Calculated properties

r2SCAN predicts that Ba5Bi2O9Cl2 (R32) has a magnetic moment per atom of 0.0 μB/atom. r2SCAN gives NbTiSrKO6 (P4mm, tetragonal) a magnetic moment per atom of 0.0 μB/atom. r²SCAN+U predicts that ordered Rb0.5Li0.5CrO2 (R-3m, rhombohedral) has a magnetic moment per atom of 0.0 μB/atom. PBE predicts that O3-NaCrO2 (R-3m) has a magnetic moment per atom of 0.0 μB/atom. r2SCAN gives Gd2Au2In (P4/mbm) (remark: the magnetic order is undecided) a magnetic moment per atom of 3.0 μB/atom. PBE gives CrNaTe2 (R-3m, rhombohedral) a magnetic moment per atom of 0.0 μB/atom. As measured, CrNaTe2 (P-3m1) has a saturation moment per atom of 0.65 μB (single crystal, in a saturating field, 2 K, SQUID magnetometry). r²SCAN+rVV10 predicts that PbTl2Br4 (Pbam, orthorhombic) has a magnetic moment per atom of 0.0 μB/atom. r²SCAN+U predicts that V3K2Cs3F11 (C2/m, monoclinic) has a magnetic moment per atom of 0.0 μB/atom. PBE predicts that MgF2 (Fd-3m, cubic) has a magnetic moment per atom of 0.0 μB/atom. r2SCAN gives Ni3Nb3SiB2 (P-62m, hexagonal) a magnetic moment per atom of 0.0 μB/atom. PBEsol predicts that TcNi6Ga (P4/mmm) has a magnetic moment per atom of 0.0 μB/atom. PBEsol predicts that LaAgO2 (R-3m, rhombohedral) has a magnetic moment per atom of 0.0 μB/atom. r²SCAN+rVV10 predicts that Ga3Te4I2Br9 (P1, triclinic) has a magnetic moment per atom of 0.0 μB/atom. r²SCAN+U+rVV10 gives TiTl2Cl5 (P4/mmm, tetragonal) a magnetic moment per atom of 0.0 μB/atom. r2SCAN gives Ni3Cs2Se4 (Fmmm, orthorhombic) a magnetic moment per atom of 0.0 μB/atom. r²SCAN+rVV10 predicts that BiXeBr3 (Fd-3m, cubic) has a magnetic moment per atom of 0.0 μB/atom.